Computed values

Task: estimate the HSEsol result for scheelite-type PbWO4.
Answer: stiffness matrix element C33 102 GPa, stiffness matrix element C44 25.2 GPa and stiffness matrix element C66 42.9 GPa

Q: What does revPBE give for monoclinic SrMgF4 in #4?
A: The cell volume per atom is 14.5 A^3/atom.
Experimentally, SrMgF4 (P21) has a volume of 13.31 Å³/atom (298 K, diffraction).